Calculated properties

formula; space group; system; theory; remark; result; observed
Ir2Th; #227; Th-site La, sublattice concentration 1/8; r2SCAN meta-GGA; -; near-Fermi-level density of states (DOS, window half-width ≈ 0.4 eV) 0.778 states/eV per atom; -
InAl2As2Sb; Imm2; (010) surface, 4.2 Å film; r²SCAN+D3(BJ); -; computed direct band gap 1.309 eV; -
CoNiSi2Ti2; #31; -; DFT (PBE); -; "lattice constant a 3.669 angstrom; lattice constant b 6.150 angstrom; unit-cell edge length c 6.974 angstrom; density 5.688 g/cm³; mean nearest-neighbour (NN) spacing 2.391 angstrom; separation of the closest pair of atoms 2.290 angstrom"; -
barium-I; -; -; revPBE; -; νH 0.191; Poisson's ratio 0.28 (A2, 298 K)
As2EuRh2 (100) surface; #139; 4.0 Å slab; DFT-LDA; -; computed electronic band gap 0.0 eV; -
CuPt-ordered AlAs2Ga (11-20) surface; -; 4.0 Å slab; HSE06@PBE; -; ionization potential 5.9 eV; -
bismuth antimonide (11-20) surface; #160; 4.5 Å slab; DFT (PBE); -; "mean nearest-neighbour (NN) spacing 3.004 angstrom; vertical distance between the film's topmost and bottommost nuclei 2.364 angstrom; separation of the closest pair of atoms 3.004 angstrom"; -
Si4TaTi; #38; -; DFT (PBE); doubtful: it includes the strain energy of another functional's geometry; formation energy -0.4 eV/atom; -
iron antimonate; #65; neutral Sb monovacancy, 24 atoms/cell; rVV10; doubtful; "total spin moment ms of the cell 0.062 μB; largest atomic spin magnetic moment 2.617 μB"; -
Se6Sn2Ti; #12; atomically thin sheet, 1-layer; PBE+D3(BJ); -; formation energy -0.5 eV/atom; -
Ca4Hf3O12Sn; #2; -; HSE06@PBE; -; computed electronic band gap 6.3 eV; -
4H-lead iodide; -; Pb-site In, sublattice concentration 1/8; PBE+D3(BJ); -; energy of substitution 0.8 eV; -
S3Sb4Te3; #12; -; PET-OMat-S (machine-learned potential); doubtful: it relaxed to a cell whose proportions differ from the given one's by over 8%; formation energy -0.2 eV/atom; -
BrCl5K6; #10; -; HSE06@PBE; -; "computed largest gap near EF 5.815 eV; computed HOMO-LUMO energy gap ΔEHL 5.815 eV"; -
SeTeW; #58; atomically thin sheet, 2 ML; HSE06@PBE; -; ionization potential 4.9 eV; -
H6HgNa2Zn; #225; -; r2SCAN meta-GGA; doubtful: the cell and its end members may not have kept one structure; ΔH_mix relative to NaZnH3 (Pm-3m) and NaHgH3 (Pm-3m) 15.26 meV per atom; -
GeO8Si2Sn; #65; neutral Si monovacancy, relative to the pure elements, supercell of 24 atoms; MACE-MPA-0 (machine-learned potential); -; E_f 12.9 eV; -
Br6Mg2Sn; #12; atomically thin sheet, 1-layer; PBE0@PBE; -; conduction band minimum below the vacuum level 2.8 eV; -
ZrPCl; P3m1; O substituting for Cl, under +2.4% of biaxial strain in the (0001) plane, 1 in 9; DFT-LDA; doubtful; "total spin moment ms of the cell 0.002 μB; largest atomic spin magnetic moment 0.000 μB"; -
TaNbW2Se8; Pmm2; -; PBE+D3(BJ); -; near-Fermi-level density of states (DOS, window half-width ≈ 0.4 eV) 0.377 states/eV per atom; -
AlRu3SiY; #187; Y-site Lu, sublattice concentration 1/6; r2SCAN meta-GGA; doubtful: it includes the strain energy of another functional's geometry; energy of substitution 0.2 eV; -
indium phosphide; #194; -; DFT (PBE); -; "lattice constant a 3.884 angstrom; unit-cell edge length c 6.616 angstrom; density 5.601 g/cm³; mean nearest-neighbour (NN) spacing 2.786 angstrom; separation of the closest pair of atoms 2.786 angstrom"; InP (cubic -43m, F-43m): density 4787 kg/m³
PbFCl-type BaFI (100) surface; -; 4.6 Å slab; DFT (PBE); -; computed electronic band gap 4.5 eV; -
AlGaPSb (11-20) surface; #160; 4.2 Å slab; DFT (PBE); -; ionization potential 5.4 eV; -
S4Se2W3; #8; neutral W-on-Se antisite defect (site 2 of 2), 27 atoms/cell; rev-vdW-DF2; -; "mean outward displacement of first-shell atoms from the defect site -0.033 angstrom; maximum atomic displacement in the host lattice 0.101 angstrom"; -
beta-silver telluride; -; -; PET-OMat-S+D3(BJ) (machine-learned potential); -; atomic volume 22 Å^3/atom; volume 22.58 Å³/atom (295 K, diffraction)
Hf2Se5TeZr; -; neutral Te-on-Se antisite defect (site 3 of 5) in a sheet, relative to the pure elements, supercell of 27 atoms; DFT-LDA; doubtful: it includes the strain energy of another functional's geometry; E_f 0.8 eV; -
Nb2S3Se; #156; neutral S-on-Se antisite defect (site 1 of 2), 36 atoms/cell; PBE+D3(BJ); -; "mean outward displacement of first-shell atoms from the defect site -0.036 angstrom; maximum atomic displacement in the host lattice 0.039 angstrom"; -
In4As3Sb; I-42m; -; GFN1-xTB (tight binding); -; atomic volume 30 Å^3/atom; -
TiW (001) surface; #11; 15.4 Å slab; DFT (PBEsol); -; "mean nearest-neighbour (NN) spacing 2.631 angstrom; vertical distance between the film's topmost and bottommost nuclei 13.84 angstrom; separation of the closest pair of atoms 2.532 angstrom"; -
ZnHg3Cd4Te8; C2; -; Stillinger-Weber (force field); -; compression modulus 44 GPa; -
HfRe2 (10-10) surface; #194; 4.5 Å slab; r2SCAN meta-GGA; -; work function Φ 4.1 eV; -